Calculated properties

With HSE06, we obtain for 3C-gallium(III) phosphide a computed smallest direct gap of 2.893 eV. When GaP (F-43m) is measured, the smallest direct gap is 2.78 eV (E0 end point of the alloy series). Calculations on TaTiSi2 [Cmmm, no. 65] (-1% biaxial strain parallel to (001)) with PBEsol (remark: without LO-TO splitting) yield a top optical phonon of 381 cm-1.